DFT-PBEsol predicts that ordered Cd0.875Hg0.125Te [Cm, monoclinic] has an average volume per atom of 34.3 Å3/atom.
DFT-r2SCAN gives ordered Sr0.5Ca1.5ZnN2 [Amm2, orthorhombic] ((001) biaxial strain, ε = -0.75%) (remark: doubtful) a harmonic mean of the directional hole effective masses of 0.814 m0.
DFT-PBEsol predicts that lead tin selenide (Pb2SnSe3) [Fmmm, orthorhombic] (remark: doubtful: the k-mesh, or the interpolation on it, may be too coarse) has an energy relative to the P2/m ordering of -0.728 meV per atom.
GFN1-xTB (tight binding) gives ordered Ge0.1Si0.9 [I-4, tetragonal] an average volume per atom of 22.2 Å3/atom.
DFT-PBEsol gives ordered Mg0.25Zn0.75O [R3m, rhombohedral] (uniaxially strained by -3% along [1-100], zero transverse strain) a harmonic mean of the directional hole effective masses of 0.595 m0, a total energy per atom referenced to zero strain of 7.602 meV per atom and a σ_uniaxial (tensile > 0) of -6.535 GPa.
HSE06@PBE predicts that an ultrathin sheet of zirconium tin sulfide (ZrSn2S6) has a calculated Eg of 1.90 eV.
DFT-PBE predicts that CoPdNi2 intermetallic [I4/mmm, tetragonal] has a DOS within ~0.2 eV of EF of 1.339 states/eV per atom, a mean Fermi speed of 2.525 10⁵ m/s, an electron spin polarization in an energy window around EF of -75.85 %, a largest on-site spin moment of 1.868 Bohr magnetons, a directionally averaged bare plasma frequency of 5.976 eV and an unscreened plasma energy in the basal plane of 6.122 eV.
GW (G₀W₀@PBE) predicts that ordered In0.5Al0.5As0.5P0.5 [Pmm2, orthorhombic] (uniaxial strain ∥ [100]: +2%) has a calculated Eg of 1.54 eV.
WC gives Hf5P5O2 [C2/m, monoclinic] (remark: doubtful: it includes the strain energy of another functional's geometry) a ΔEf of -1.63 eV per atom.
r²SCAN+rVV10 predicts that Pt3S2Se4 [P-3m1, trigonal] (remark: doubtful) has a DOS within ~0.2 eV of EF of 0.136 states/eV per atom.
SCAN predicts that ordered Ge0.5Si0.5P [Cm, monoclinic] ((010) biaxial strain, ε = +4.5%) has a DOS within ~0.2 eV of EF of 0.199 states/eV per atom and a mean Fermi speed of 12.45 10⁵ m/s.
DFT-r2SCAN gives Ba2SrZr3O9 [Cmmm] (remark: doubtful) a harmonic mean of the directional hole effective masses of 1.278 m0.
rev-vdW-DF2 gives HfZrCN [P2/m] (-1% uniaxial strain along [001]) a DOS within ~0.2 eV of EF of 0.251 states/eV per atom, a total energy per atom referenced to zero strain of 1.769 meV per atom and a σ_uniaxial (tensile > 0) of -4.392 GPa.
DFT-PBE predicts that bismuth tantalum oxide (BiTaO4) [Cmc21, orthorhombic] (uniaxial strain ∥ [100]: +1.5%) has a unit-cell parameter a of 4.003 Å, a lattice parameter b of 15.43 Å, a c-axis length of 5.664 Å, a theoretical density of 8.620 g/cm³, an average nearest-neighbour interatomic distance of 2.041 Å and a shortest O–neighbor distance in the first coordination shell of 1.895 Å. In experiments on unstrained BiTaO4 (phase not stated), the density is 9.149 g/cm³ (from XRD lattice parameters).
PET-OMat-S (machine-learned potential) gives MnFePtNi9 [P4mm] an elastic modulus C44 of 122.8 GPa.
DFT-PBEsol predicts that ordered Ga0.5Al0.5As [P3m1, trigonal] (+3.6% (0001) biaxial strain, out-of-plane dimension fixed) has a calculated Eg of 0.52 eV.
MACE-MPA-0 (machine-learned potential) gives Ge9Si5 [R3m, rhombohedral] a lowest q = 0 optical phonon frequency ν_opt (minus sign if imaginary) of 40.64 1/cm.
PBE+D3(BJ) predicts that ordered W0.5Mo0.5S1.5Te0.5 [P3m1, trigonal] ((0001) biaxial strain, ε = +3%) has a total energy per atom referenced to zero strain of 25.04 meV per atom and a ⟨σ∥⟩ (tension positive) of 6.880 GPa.
DFT-PBE gives gamma-TiH [P42/mmc] a DOS within ~0.2 eV of EF of 0.586 states/eV per atom and a mean Fermi speed of 2.447 10⁵ m/s.
LDA (VWN) gives CaMg2Bi2 intermetallic [P-3m1, trigonal] (uniaxial strain ∥ [0001]: -1.5%) a harmonic mean of the directional hole effective masses of 0.073 m0. When unstrained CaMg2Bi2 (P-3m1) is measured, the hole mass is 0.46 m_e (single crystal, density-of-states mass from room-temperature Seebeck and Hall data).
DFT-PBE predicts that an ultrathin sheet of ordered W0.5Mo0.5Se0.5STe0.5 (uniaxially strained by +0.8% along a shortest lattice vector) (remark: doubtful) has a CBM depth below vacuum of 4.38 eV.
optB88-vdW predicts that ReWSe2Te2 [P3m1, trigonal] has an average volume per atom of 24.3 Å3/atom.
PBE0@PBE predicts that NaSbF6 [Fm-3m, cubic] has a calculated minimum direct band gap of 8.329 eV.
DFT-PBEsol predicts that HfSi3C4 [P3m1, trigonal] has an average volume per atom of 11.6 Å3/atom.
r²SCAN+D3(BJ) predicts that HgF [I4/mmm] has a theoretical density of 10.11 g/cm³, an average nearest-neighbour interatomic distance of 2.177 Å, a unit-cell parameter a of 3.610 Å, a c-axis length of 11.07 Å and a d_avg (F site to first-shell neighbours) of 2.177 Å. In the lab, it shows a density of 8.73 g/cm³ and a = 3.66, c = 10.9 Å (calomel type (D3_1)).
TPSS gives Al7PAs5Sb [R3m, rhombohedral] (remark: doubtful: it includes the strain energy of another functional's geometry) a ΔEf of -0.43 eV per atom.
WC gives ordered Mg0.5Zn0.5O [P-3m1, trigonal] a conduction-band effective mass of 0.30 m0.
DFT-PBEsol predicts that Cu4PtNi2Al intermetallic [R-3m, rhombohedral] has a ΔEf of -0.13 eV per atom.
WC predicts that MnFeCo4Ni2 [P3m1] has a net magnetic moment μ of 1.08 μB/atom.
MACE-MPA-0+D3(BJ) (machine-learned potential) predicts that ordered MgZr0.5Ti0.5O3 [Pmm2, orthorhombic] has an average volume per atom of 13.7 Å3/atom.
PET-OMAD-S+D3(BJ) (machine-learned potential) gives Mg2Cd2SeTe3 [Fmm2] (+1.6% biaxial strain in the (001) plane) a total energy per atom referenced to zero strain of 1.489 meV per atom and a ⟨σ∥⟩ (tension positive) of 0.482 GPa.
DFT (LDA) predicts that ordered Mg0.5Cd0.5Te [P3m1, trigonal] has an average volume per atom of 32.8 Å3/atom.